First-principles data

a Pourbaix diagram (r2SCAN+rVV10, with tabulated energies of ions and oxides) run on Y2Be2[B2O6(OH)](OH)3 (space group P21), pH: 7 finished: driving force to decompose in water at pH 7 and 1.23 V = 0.03 eV per atom, share of its atoms other than O and H that dissolve or leave as gas at pH 7 and 1.23 V = 67 %, volume of the solids with oxygen that it turns into at pH 7 and 1.23 V, over its own = 0.2
r2SCAN+rVV10 run on Hf2CO2 (space group P-3m1) finished: volume = 11.6 Å³ per atom
DFT (r2SCAN) run on Ba3Sn3Bi4 (space group P21/m) finished: volume = 38.7 Å³ per atom
r2SCAN+rVV10 run on zinc-blende cobalt(II) selenide finished: formation energy = -0.27 eV per atom [observed: CoSe (P63/mmc): formation enthalpy -14.6 kcal/mol, or -0.317 eV/atom (298 K)]